Simulation summary

According to DFT-r2SCAN, CrPt12Zn3 (P4/mmm) (-1.5% biaxial strain in the (001) plane, other dimensions held) has a net magnetization of 0.16 μB/atom.
According to DFT-PBEsol, the Fe-Co-Cd compound Fe14CoCd (Cmmm) has a net magnetization of 2.10 μB/atom.
At the DFT-r2SCAN level, LuO3V perovskite shows a net magnetization of 0.40 μB/atom.
According to DFT-HSE06, AgFe2SbTe4 (Aem2) has a net magnetization of 0.00 μB/atom.
As measured, Cu2MnSnS4 (I-42m) has a saturation moment per atom of 0.5875 μB (in a saturating field, 1.4 K, vibrating-sample magnetometry). At the DFT (LDA) level, stannite Cu2MnSnS4 (I-42m) shows a net magnetization of 0.60 μB/atom.
At the PBEsol+SOC level, the Pu-Ga compound PuGa2 (P6/mmm) ((11-20) in-plane biaxial strain of +1.5%) shows a net magnetization of 1.66 μB/atom.
At the DFT-r2SCAN level, MnBeSeTe (P3m1) (on the lattice of ZnBeSeTe) shows a net magnetization of 1.25 μB/atom.
At the rVV10 level, the Ru-Co-Pt-Cu compound Ru2CoPt4Cu (P4/mmm) ((001) in-plane biaxial strain of -1%) shows a net magnetization of 0.55 μB/atom.
According to DFT-r2SCAN, Mg2MoInO6 (magnesium molybdenum indium oxide) (R3) ((0001) in-plane biaxial strain of +2%) has a net magnetization of 0.10 μB/atom.
According to DFT-PBEsol, MnSn2TaO8 (Cmmm) has a net magnetization of 0.33 μB/atom.
At the DFT-PBEsol level, the Fe-Au-Ni compound Fe2AuNi4 (Imm2) shows a net magnetization of 1.12 μB/atom.
According to v2-sregTM, Hf2Se4Te2V (C2/m) has a net magnetization of 0.16 μB/atom.